Computed values

formula  space group  theory  calculated band gap [eV]  measured
AlCa2AsO6  R-3, No. 148  hybrid DFT (HSE06)  4.58  -
MnSbO4  P-1, No. 2  hybrid DFT (HSE06)  2.83  -
LiLa2RuO6  P21/c  hybrid DFT (HSE06)  2.63  -
barium ferrate (BaFeO4)  Pnma, No. 62  r2SCANh  2.88  -
AlVO4  P-1  hybrid DFT (HSE06)  4.71  -
PdPt2Cl6  P21/c  hybrid DFT (HSE06)  2.01  -
Bi2Mg2Yb  P-3m1, No. 164  hybrid DFT (HSE06)  0.81  band gap = 0.2 eV (powder, thermal gap from Arrhenius fit of intrinsic resistivity)
SnNpCa2N  P4/mmm, No. 123  DFT (r2SCAN)  0.00  -